As measured, AgAlO2 (R-3m) has a = 2.89, c = 18.27 Å (3-layer polytype, powder). When delafossite AgAlO2 [R-3m] is calculated with r2SCAN, the cell length a is 2.879 Å, the cell parameter along the c axis is 18.38 Å, the density is 6.298 g/cm^3, the average nearest-neighbor distance ⟨d_NN⟩ is 1.965 Å, the minimum distance from Al to its nearest neighbors is 1.917 Å and the maximum first-shell bond length around aluminum is 1.917 Å. When S2TeZn3 [P3m1] (-0.5% biaxial strain parallel to (0001)) is calculated with r2SCAN, the cell length a is 3.965 Å, the cell parameter along the c axis is 9.800 Å, the density is 4.826 g/cm^3, the average nearest-neighbor distance ⟨d_NN⟩ is 2.374 Å, the minimum distance from Zn to its nearest neighbors is 2.312 Å and the maximum first-shell bond length around zinc is 2.634 Å. We ran HSE06 on Li3CuCl4 [R3m] and found that its cell length a is 3.872 Å, its cell parameter along the c axis is 37.79 Å, its density is 2.296 g/cm^3 and its average nearest-neighbor distance ⟨d_NN⟩ is 2.364 Å. In experiments on unstrained MoP (P-6m2), the density is 7.34 g/cm³. In experiments on unstrained MoP (WC type, P-6m2), a = 3.23, c = 3.2 Å. When MoP [P-6m2] (+0.8% uniaxial strain along [1-100]) is calculated with r2SCAN, the cell length a is 3.254 Å, the cell parameter along the c axis is 3.174 Å, the density is 7.278 g/cm^3, the average nearest-neighbor distance ⟨d_NN⟩ is 2.454 Å, the minimum distance from P to its nearest neighbors is 2.454 Å and the maximum first-shell bond length around phosphorus is 2.459 Å. As measured, InVO4 (Cmcm) has a = 5.765, b = 8.542, c = 6.592 Å (on the paper's own axes). As measured, unstrained InVO4 (phase not stated) has a density of 4.61 g/cm³ (crystalline phase). When InVO4 [Cmcm] (+0.8% uniaxial strain along [100]) is calculated with r2SCAN, the cell length a is 5.791 Å, the unit-cell parameter b is 8.488 Å, the cell parameter along the c axis is 6.625 Å, the density is 4.686 g/cm^3, the average nearest-neighbor distance ⟨d_NN⟩ is 1.777 Å and the minimum distance from V to its nearest neighbors is 1.658 Å. Experiment gives unstrained In6WO12 (R-3) a = 9.472, c = 8.939 Å (diffraction). When the indium tungsten oxide In6WO12 [R-3] (+3% biaxial strain parallel to (0001)) is calculated with r2SCAN, the cell length a is 9.803 Å, the cell parameter along the c axis is 8.733 Å, the density is 7.298 g/cm^3, the average nearest-neighbor distance ⟨d_NN⟩ is 2.051 Å, the minimum distance from W to its nearest neighbors is 1.933 Å and the maximum first-shell bond length around tungsten is 1.933 Å. We ran r2SCAN on the rubidium lanthanum tin bromide RbLaSnBr6 [P312] (+2% biaxial strain parallel to (11-20)) and found that its cell length a is 7.815 Å, its cell parameter along the c axis is 7.400 Å, its density is 3.566 g/cm^3, its average nearest-neighbor distance ⟨d_NN⟩ is 3.017 Å, its minimum distance from Sn to its nearest neighbors is 2.967 Å and its maximum first-shell bond length around tin is 3.017 Å. We ran r2SCAN on SrNiSeO6 [P312] (at 6 GPa) and found that its cell length a is 4.789 Å, its cell parameter along the c axis is 5.304 Å, its density is 5.064 g/cm^3, its average nearest-neighbor distance ⟨d_NN⟩ is 1.864 Å, its minimum distance from Ni to its nearest neighbors is 1.843 Å and its maximum first-shell bond length around nickel is 1.843 Å. When Tl3TeBr [C2/m] (+3% biaxial strain in the (100) plane) is calculated with HSE06, the cell length a is 12.05 Å, the unit-cell parameter b is 4.750 Å, the cell parameter along the c axis is 13.94 Å, the density is 7.033 g/cm^3, the average nearest-neighbor distance ⟨d_NN⟩ is 3.243 Å and the minimum distance from Tl to its nearest neighbors is 3.208 Å. When the rubidium sodium lithium sulfide Rb2NaLiS2 [P-4m2] is calculated with PBEsol, the cell length a is 4.536 Å, the cell parameter along the c axis is 7.349 Å, the density is 2.910 g/cm^3 and the average nearest-neighbor distance ⟨d_NN⟩ is 2.914 Å. When Ba2HFI2 [P-4m2] (+1.6% uniaxial strain along [110]) is calculated with r2SCAN, the cell length a is 4.749 Å, the cell parameter along the c axis is 7.806 Å, the density is 5.174 g/cm^3, the average nearest-neighbor distance ⟨d_NN⟩ is 2.998 Å, the minimum distance from F to its nearest neighbors is 2.713 Å and the maximum first-shell bond length around fluorine is 2.713 Å. We ran r2SCAN on the potassium vanadium chloride KVCl6 [F-43m] and found that its cell length a is 9.694 Å, its density is 2.208 g/cm^3, its average nearest-neighbor distance ⟨d_NN⟩ is 2.410 Å and its mean shortest distance from Cl to any other atom is 2.264 Å. We ran r2SCAN on ordered Sn0.6Ge0.4 [Imm2] (at 0.5 gigapascals) and found that its cell length a is 4.383 Å, its unit-cell parameter b is 4.383 Å, its cell parameter along the c axis is 31.06 Å, its density is 5.581 g/cm^3, its average nearest-neighbor distance ⟨d_NN⟩ is 2.652 Å and its minimum distance from Sn to its nearest neighbors is 2.658 Å. When the barium calcium molybdenum oxide Ba2CaMoO6 [C2/m] is calculated with HSE06, the cell length a is 10.24 Å, the unit-cell parameter b is 5.909 Å, the cell parameter along the c axis is 5.942 Å, the density is 5.737 g/cm^3, the average nearest-neighbor distance ⟨d_NN⟩ is 2.114 Å and the β angle of the conventional unit cell is 125.3 deg. We ran r2SCAN on the lead zirconium niobium oxide Pb2ZrNbO6 [R3m] and found that its cell length a is 5.813 Å, its cell parameter along the c axis is 14.43 Å, its density is 8.192 g/cm^3 and its average nearest-neighbor distance ⟨d_NN⟩ is 2.133 Å. When IrNi5 [Cmmm] (-1.5% biaxial strain in the (010) plane) is calculated with r2SCAN, the cell length a is 3.522 Å, the unit-cell parameter b is 10.84 Å, the cell parameter along the c axis is 3.501 Å, the density is 12.07 g/cm^3, the average nearest-neighbor distance ⟨d_NN⟩ is 2.473 Å and the minimum distance from Ni to its nearest neighbors is 2.461 Å.